Calculated properties

Formula; Symmetry; System; Method; Remark; Result; expt.
Sr2SbF; P4/mmm; -; PBE; -; theoretical gap between filled and empty levels 0.043 eV; -
HfVNiSi2(100) surface; I-4m2; 3.7 Å slab; PBEsol; -; density of states within about 0.2 eV of the Fermi level 1.017 states/eV per atom; -
neodymium copper oxide (Nd2CuO4); I4/mmm; (100) facet, 3.9 Å slab; r2SCAN; -; "density of states within about 0.2 eV of the Fermi level 0.553 states/eV per atom; spin polarisation near the Fermi level 72.33 %; largest spin moment on one atom 2.575 μB"; -
ZrNbC2; R-3m; -; LDA; -; density of states within about 0.4 eV of the Fermi level 0.306 states/eV per atom; -
AlB2N3; Cm; (010) surface, 4.0 Å film; HSE06@PBE; -; ionization energy 6.11 eV; -
In4Al2As3Sb3; P3m1; Vac_In (q = 0) (site 3 of 4), 36-site supercell; WC; doubtful; "net spin moment of the cell 0.329 μB; largest spin moment on one atom 0.045 μB"; -
Ti2HfCN2; I4/mmm; (110) surface, 8.9 Å film; PBE; -; density of states within about 0.2 eV of the Fermi level 0.314 states/eV per atom; -
HfTiSe4; C2/m; sheet, 3 layers; r2SCAN+D3(BJ); -; cleavage energy 0.40 J/m2; -
Bi5SbTe5Se; P3m1; -; PBE+D4; -; energy of formation -0.20 eV/atom; -
Sn2Si2SO7; Cm; -; r2SCAN; -; "lattice constant a 9.094 Å; lattice constant b 6.644 Å; lattice constant c 6.152 Å; density 4.746 g/cm³; mean distance to the nearest neighbour 1.731 Å; mean distance from Sn to its 7 nearest neighbours 2.238 Å"; -
TaSi3C4; P3m1; -; PBE; -; density of states within about 0.4 eV of the Fermi level 0.283 states/eV per atom; -
alpha-SnO; P4/nmm; sheet, 2 layers; PBE+rVV10L; -; ionization energy 4.58 eV; SnO (P4/nmm): ionisation energy 4.65 eV (film, p-type, measured in air, photoelectron spectroscopy in air)
Cs3P2Br9; P-3m1; -; SevenNet-0 (machine-learned potential); -; bulk modulus 5 GPa; -
ScInO3; R-3; (0001) surface, 4.8 Å film; PBEsol; -; surface energy 1.29 J/m2; -
K3LiGe4; Pnma; Ba_K (16-fold site), 1 in every 12 substituted; PBEsol; -; substitution energy -0.25 eV; -
titanium orthosilicate (TiSiO4); Imm2; (110) facet, 9.7 Å slab; HSE06; -; ionization energy 7.06 eV; -
In2SeS; P-3m1; sheet, 1 layer; HSE06; doubtful; ionization energy 6.63 eV; -
silver pertechnetate (AgTcO4); I4_1/a; Vac_Ag (q = 0), 24-site supercell; PBEsol; -; "net spin moment of the cell 0.996 μB; largest spin moment on one atom 0.193 μB"; -
TaMo3N4; P-3m1; neutral C interstitial, 32-atom cell, from the pure elements; PET-OMat-S (machine-learned potential); -; defect formation energy 3.72 eV; -
Ba2Ag2PBi; P-6m2; -; PBE+D3; doubtful: it includes the strain energy of another functional's geometry; energy of formation -0.65 eV/atom; -
3R-MoSSe; R3m; -; WC; -; mean electron mass 0.59 m_e; -
hafnium titanate (HfTiO4); P2_1; -; PBEsol; -; volume 10.5 Å³/atom; -
Co3Cu2(001) surface; Immm; 12.1 Å slab; LDA; -; net moment 0.92 μB/atom; -
MnCoP; Pnma; -; PBEsol; -; "lattice constant a 5.771 Å; lattice constant b 3.412 Å; lattice constant c 6.592 Å"; a = 5.947, b = 3.504, c = 6.726 Å (diffraction, on the paper's own axes)